Calculated properties

Q: What does PBEsol give for the (100) surface of CsRbO2 (space group Imm2) (4.2 Å film)?
A: The conduction band minimum below the vacuum level is 0.94 eV.

Task: estimate the PBE result for a (110)-oriented surface of GeSiO4 (space group I41md, #109) (d_slab = 6.5 Å).
Answer: conduction band minimum below the vacuum level 5.42 eV

Task: estimate the PBE+D3(BJ) result for the (11-20) surface of CaCd2P2 (space group P-3m1) (6.5 Å film).
Answer: conduction band minimum below the vacuum level 4.07 eV

Q: What does PBEsol give for a free-standing 2D crystal of As (+2% in-plane biaxial strain)?
A: The conduction band minimum below the vacuum level is 4.09 eV.

Q: What does r2SCAN+D4 give for the (110) surface of ZnTe (space group F-43m) (6.6 Å film)?
A: The conduction band minimum below the vacuum level is 3.57 eV.
Experimentally, ZnTe (F-43m) has an electron affinity of 3.53 eV.

Q: What does HSE06@PBE give for a (110)-oriented surface of SiO2 (space group C2221, #20) (d_slab = 4.4 Å)?
A: The conduction band minimum below the vacuum level is 2.27 eV.
In the lab, SiO2 (amorphous) shows an electron affinity of 0.9 eV (300 K, approximate).

Task: estimate the optB88-vdW result for a (110)-oriented surface of 3C-SiC (9.3 Å thick hydrogen-passivated film).
Answer: conduction band minimum below the vacuum level 3.07 eV

Task: estimate the HSE06@PBE result for the (100) surface of MgTa2O6 (space group P42/mnm) (7.1 Å film).
Answer: conduction band minimum below the vacuum level 4.05 eV

Task: estimate the HSE06@PBE result for a (11-20)-oriented surface of Ga2AlP3 (gallium aluminum phosphide) (space group P3m1, #156) (d_slab = 3.8 Å).
Answer: conduction band minimum below the vacuum level 3.46 eV

Q: What does r²SCAN give for a (110)-oriented surface of zinc-blende CuCl (space group F-43m, #216) (d_slab = 9.4 Å)?
A: The conduction band minimum below the vacuum level is 3.89 eV.

Task: estimate the PBEsol result for a free-standing 2D crystal of Bi2BrI3Cl2 (remark: doubtful).
Answer: conduction band minimum below the vacuum level 4.10 eV

Q: What does PBEsol give for a (11-20)-oriented surface of Cu2InAlO4 (copper indium aluminum oxide) (space group P-3m1, #164) (d_slab = 4.6 Å)?
A: The conduction band minimum below the vacuum level is 4.19 eV.